compound	symmetry	case	experiment	functional	remark	result
Y4PSe2S	P2/m	As substituting for P, 1 in 4	-	r2SCAN+D3(BJ)	-	electronic density of states near the Fermi level (within about 0.4 eV) 0.363 states/eV per atom
Zr2N2S	P-3m1	(11-20) surface, 7.2 Å film	-	DFT (LDA)	-	E_vac − E_VBM 4.6 eV
In₂GaAs₂Sb	Pmm2	Al-for-Ga substitution (next to 4 As), 1 in every 4 substituted	-	mBEEF	-	theoretical occupied-unoccupied gap 0.000 eV
lithium barium niobium nitride (Li₃Ba₂NbN₄)	C2/c	neutral Nb-site vacancy, 60-atom simulation cell	-	r2SCAN+D3(BJ)	doubtful: a label or description may not fit the structure that was computed	total magnetic moment per cell 5 Bohr magnetons; largest single-site spin moment (m_max) 0.933 Bohr magnetons
strontium manganese copper arsenide (Sr₂MnCu₃As₄)	P4̄m2	Au-for-Cu substitution (5-fold site), 16.7% Au doping	-	DFT-PBEsol	not the ground state	electronic density of states near the Fermi level (within about 0.4 eV) 0.363 states/eV per atom; spin polarisation of the electronic states near the Fermi level -22.58 %; total magnetic moment per cell 8.629 Bohr magnetons; largest single-site spin moment (m_max) 3.679 Bohr magnetons
wurtzite SiC	-	S-for-C substitution, 1 in every 18 substituted	-	HLE16	-	reflectivity at 589 nm 10.47 %; index of refraction at 589 nm 1.935; 589 nm extinction coefficient 0.177; 193 nm extinction coefficient 1.782
vanadium selenide (V₅Se₄)	I4/m	-	-	DFT-r2SCAN	-	lattice parameter a 9.261 Å; c 3.344 Å
vanadium silver telluride (V₄AgTe₈)	F4̄3m	(001) surface plane, 5.4 Å thick layer	-	DFT-HSE06	doubtful: it includes the strain energy of another functional's geometry	γ_surf 0.3 J m-2
indium telluride (In₃Te)	Pnma	(001) surface plane, 16.1 Å thick layer	-	BEEF-vdW	-	work function 4.1 eV
Ti₃GaCN	P3̄m1	-	-	HISS	-	electronic density of states near the Fermi level (within about 0.4 eV) 0.311 states/eV per atom
ordered Mg₀.₅Cd₀.₂₅Zn₀.₂₅Se	Cm	-	-	DFT-HSE06	-	volume per atom 26 Å³ per atom
ordered Ta₀.₅Nb₀.₅C	P6̄m2	Cr-for-Nb substitution, 1 in every 8 substituted	-	r2SCAN+rVV10	-	electronic density of states near the Fermi level (within about 0.4 eV) 0.392 states/eV per atom; spin polarisation of the electronic states near the Fermi level 9.04 %; largest single-site spin moment (m_max) 2.277 Bohr magnetons
CaMgP₂Te₆	R3	-	-	MACE-MPA-0+D3(BJ) (machine-learned potential)	-	C44 15.91 GPa; frequency of the highest optical mode at Γ in the computed cell 408.2 cm^-1; VRH Poisson's ratio 0.269
Fe (112̄0) surface	P6/mmm	3.8 Å thick layer	-	DFT-PBEsol	-	mean nearest-neighbour distance 2.389 Å; vertical distance between the film's topmost and bottommost nuclei 2.504 Å; minimum nearest-neighbour distance 2.389 Å
ordered Cs₀.₅K₀.₅CdSb	P3̄m1	neutral Sb antisite on the Cd site, 24-atom simulation cell	-	DD-r2SCANH	doubtful	total magnetic moment per cell 0.500 Bohr magnetons; largest single-site spin moment (m_max) 0.149 Bohr magnetons
molybdenum chromium ruthenium nitride (Mo₂CrRuN₄)	P3̄m1	(101̄0) surface plane, 7.3 Å thick layer	-	DFT-r2SCAN	doubtful: the reference from which the result counts may be unsound	γ_surf 1.4 J m-2
magnesium scandium molybdenum oxide (MgSc₂MoO₆)	R3	Sb-for-Mg substitution, 1 in every 4 substituted	-	DFT-HSE06	doubtful	theoretical largest gap near EF 1.439 eV
strontium magnesium arsenide (SrMg₂As₂)	P3̄m1	(101̄1) surface plane, 16.9 Å thick layer	-	DFT-r2SCAN	-	E_vac − E_CBM 2.1 eV
Co2Ga2Ge	P-3m1	(10-10) surface, 3.4 Å film	-	DFT-r2SCAN	-	γ_surf 1.9 J m-2
yttrium oxide (YO₂)	C2/m	(010) surface plane, 9.3 Å thick layer	-	DFT-PBEsol	-	E_vac − E_VBM 4.0 eV
Cr-Ir compound CrIr₅	Amm2	(110) surface plane, 5.7 Å thick layer	-	DFT-r2SCAN	doubtful	theoretical Eg 0.0 eV
BaMgPt2Al	I-4m2	(100) surface, 6.4 Å film	-	DFT-r2SCAN	-	mean nearest-neighbour distance 2.695 Å; vertical distance between the film's topmost and bottommost nuclei 4.384 Å; minimum nearest-neighbour distance 2.515 Å
Ni₂GeO₄	Fd3̄m	Pb-for-Ge substitution, 1 in every 4 substituted	-	DFT-r2SCAN	-	substitution energy E_sub 3.0 eV
molybdenum telluride (Mo₃Te₄)	R3̄	Cr-for-Mo substitution, 1 in every 12 substituted	-	DFT-r2SCAN	-	substitution energy E_sub 0.7 eV
manganese ruthenium cobalt silicide (MnRuCoSi)	F4̄3m	(110) surface plane, 8.1 Å thick layer	-	MACE-MPA-0 (machine-learned potential)	-	γ_surf 2.0 J m-2
Mg-Sc-Pd-Ga compound MgScPd₄Ga₂	R3̄m	(101̄0) surface plane, 6.4 Å thick layer	-	DFT-HSE06	-	theoretical Eg 0.0 eV
barium aluminum sulfide (BaAl₂S₄)	Cccm	-	-	PET-MAD-S 1.6 (machine-learned potential)	-	bulk modulus B0 36 GPa
chalcopyrite CdGeP₂	-	-	band gap = 1.72 eV	HSE12s	-	theoretical largest gap near EF 1.769 eV; theoretical occupied-unoccupied gap 1.769 eV
MgPb4Se5	C2/m	(110) surface, 12.0 Å film	-	optPBE-vdW	-	theoretical Eg 1.3 eV
Ca₂CrPO₇	Cm	-	-	DFT-r2SCAN	-	lattice parameter a 7.054 Å; b 9.157 Å; c 4.787 Å
scandium bismuth oxide (Sc₂BiO₂)	I4/mmm	-	-	DFT-PBEsol	-	C33 130.0 GPa; C44 20.71 GPa; VRH Poisson's ratio 0.300; aggregate compressional wave velocity VP 4.556 km/s; transverse sound velocity vt of the polycrystalline aggregate 2.434 km/s; Debye characteristic temperature from elastic data 316.5 K
strontium nickel copper silicide (Sr₂NiCu₃Si₂)	P3m1	(112̄0) surface plane, 8.1 Å thick layer	-	MACE-MPA-0 (machine-learned potential)	-	γ_surf 1.0 J m-2